Computed values

| Compound | Symmetry | System | Theory | Result | experiment |
|---|---|---|---|---|---|
| alpha-boron suboxide | - | - | r2SCAN+rVV10 | E_form -0.76 eV per atom | - |
| CrMgN2 | #33 | - | r2SCAN | maximum local moment m_max 1.69 Bohr magnetons; saturation magnetization 0.50 T; magnitude of the spin polarisation of the Fermi-level density of states 100 %; ferromagnetic stabilization energy relative to the lowest competing magnetic order 46.9 meV per magnetic atom | - |
| calcium nitride | #155 | - | r2SCAN | ε(0) 15.5 | - |
| La5AsP3 | #8 | - | HSE06 | net magnetization 0.00 μB/atom | - |
| SmFeO3 | R3c | - | r2SCAN | cell volume per atom 11.7 Å^3/atom | SmFeO3 (Pnma): volume = 11.63 Å³/atom (diffraction) |
| iron diboride | #59 | - | r2SCAN | bulk modulus 278 GPa | - |
| aluminum azide | #166 | start: HSE06 | G0W0 from HSE06 | lowest direct HSE06+G0W0 bandgap 7.37 eV; difference between the lowest direct and fundamental band gaps (E_dir − Eg) from G₀W₀ on top of HSE06 0.00 eV | - |
| CdMn4O5 | I-4 | - | r2SCAN+U | density 4.95 g cm⁻³; E_hull (compound itself excluded from the hull) 32 meV atom⁻¹ | - |